DFT results

evGW0@r²SCAN predicts that MgCd3S3Te (#160) has a calculated minimum direct band gap of 2.223 eV.
Experiment gives In3AlP4 (alloy, P63mc) a band gap of 2.05 eV (nanostructure, 300 K, cathodoluminescence). r²SCAN+D3(BJ)-ATM gives In3AlP4 (I-42m) (on the lattice of In3AlAs4) a calculated minimum direct band gap of 1.078 eV.
GW (G0W0@r²SCAN) predicts that Al6TeO12 (R-3) has a calculated minimum direct band gap of 6.402 eV.
GGA-PBEsol gives Cd2HgBeS4 (#160) a calculated minimum direct band gap of 0.730 eV.
GGA-PBEsol predicts that calcium carbodiimide (CaCN2) (#166) has a calculated minimum direct band gap of 4.268 eV.
evGW0@r²SCAN gives cristobalite-type boron arsenate (+2.4% equibiaxial strain in (110)) a calculated minimum direct band gap of 8.779 eV.
PBEsol0 gives Zr4HfS3Se7 (#156) (uniaxial strain ε = +2% along [11-20]) a calculated minimum direct band gap of 2.105 eV.
optB88-vdW gives SnPdZr (#216) (+2% biaxial strain parallel to (111), zero out-of-plane strain) a calculated minimum direct band gap of 0.868 eV.
r²SCAN predicts that SiGe3O8 (#81) (-1.2% equibiaxial strain in (001)) has a calculated minimum direct band gap of 4.955 eV.
GGA-PBEsol predicts that Cd5S2Se3 (#44) has a calculated minimum direct band gap of 0.629 eV.
HISS predicts that Cu4Zn2SiGeS8 (Pm) has a calculated minimum direct band gap of 2.798 eV and a directional harmonic mean hole mass ⟨1/mh*⟩⁻¹ of 0.674 m_0.
rev-vdW-DF2 gives Mg2SiTe4 (I-42m) a calculated minimum direct band gap of 1.907 eV.